Computed values

Formula & Space group & Case & Functional & V/N [A^3/atom] & measured \\
\hline
cubic LaAlO3 & Pm-3m & +2% biaxial strain in the (111) plane & PET-OMat-S (machine-learned potential) & 11.4 & unstrained LaAlO3 (Pm-3m): volume = 11.11 Å³/atom (diffraction) \\
PdZnPb$_{2}$O$_{6}$ & R3 & - & DFT-PBE & 13.3 & - \\
ZrVSiGe & Pmm2 & external pressure of 5 GPa & DFT-PBEsol & 15.5 & - \\
Ba$_{3}$LaSi$_{8}$ & Cmmm & - & DFT-PBEsol & 23.5 & - \\
ScGaAl$_{2}$O$_{6}$ & R3 & R3-ordered, unlike-pair fraction 100% & SevenNet-l3i5 (machine-learned potential) & 9.7 & - \\
Ge$_{2}$Sc$_{2}$Te$_{5}$ & P-3m1 & - & rVV10 & 29.8 & - \\
GaAlSb$_{2}$ & P-4m2 & - & DFT-PBEsol & 28.8 & - \\
Hf3Nb3Al2C4 & P-3m1 & -0.75% uniaxial strain along [0001] & DFT-PBE & 14.4 & - \\
HfTa$_{2}$Nb$_{2}$C$_{5}$ & R-3m & -3% (0001) biaxial strain & PET-MAD-S 1.6 (machine-learned potential) & 11.0 & - \\
InSb & Immm & - & PET-OMat-S (machine-learned potential) & 28.2 & InSb (F-43m): volume = 33.98 Å³/atom (diffraction) \\
RuCoSn$_{2}$ & P6/mmm & - & DFT-PBEsol & 18.0 & - \\
Nb4AsP3 & C2 & +1.5% biaxial strain in the (001) plane & PET-OMAD-S (machine-learned potential) & 16.4 & - \\
Fe$_{2}$CuNi$_{5}$ & Pmmm & - & EAM (force field) & 11.2 & - \\
ZnSiN$_{2}$ & R3m & - & DFT-PBE & 10.8 & - \\
Pb$_{2}$Ge$_{3}$Si$_{3}$ & Cm & - & DFT-PBEsol & 25.4 & - \\
GaAl$_{2}$N$_{3}$ & Cm & +0.5% (001) biaxial strain & MACE-MPA-0 (machine-learned potential) & 11.1 & - \\
AuAg2Sb & P3m1 & - & RPBE & 21.1 & - \\
B1 NaF & - & +0.75% (111) biaxial strain & DFT-PBE & 13.0 & unstrained NaF (Fm-3m): volume = 12.49 Å³/atom (341 K, diffraction) \\
CdHgS$_{2}$ & P3m1 & -2.4% (10-10) biaxial strain & DFT-PBEsol & 24.6 & - \\
CdZnSSe & Pmm2 & at 1 GPa & Stillinger-Weber (force field) & 23.4 & - \\
delafossite CuTaN$_{2}$ & - & -1% [1-100] uniaxial strain & DFT-PBE & 12.5 & unstrained CuTaN2 (R-3m): volume = 12.38 Å³/atom (293 K, diffraction) \\
MgZnSe$_{2}$ & R-3m & external pressure of 1 GPa & DFT (LDA) & 18.4 & - \\
Nb2O5 & Pbam & - & PBE+D3(BJ) & 16.7 & Nb2O5 (C2/c): volume = 11.91 Å³/atom (diffraction) \\
K$_{4}$CrPtF$_{12}$ & R-3m & - & PET-OMat-S (machine-learned potential) & 16.7 & - \\
GaAl$_{3}$O$_{6}$ & R3 & +3% [0001] uniaxial strain & DFT-PBEsol & 9.0 & - \\
In$_{2}$GaSe$_{2}$S$_{2}$ & P3m1 & - & PBE+D3(BJ) & 25.5 & - \\
Fe$_{2}$GaP & P2$_{1}$ & +3% (001) biaxial strain & PET-OMat-S (machine-learned potential) & 12.2 & - \\
W2TeMoO12 & Pmmm & at 1.5 GPa & SevenNet-0 (machine-learned potential) & 14.1 & - \\
InBiCr2O6 & R3 & - & PET-OMat-S (machine-learned potential) & 12.5 & - \\
AgInI$_{2}$ & I4/mcm & +2% (110) biaxial strain & MACE-MPA-0 (machine-learned potential) & 36.0 & - \\
high-temperature tetragonal La$_{2}$CuO$_{4}$ & - & +2.4% (110) biaxial strain & DFT-PBEsol & 13.5 & unstrained La2CuO4 (Cmce): volume = 13.58 Å³/atom (diffraction) \\
InGaN$_{2}$ & P3m1 & - & DFT-PBE & 13.8 & - \\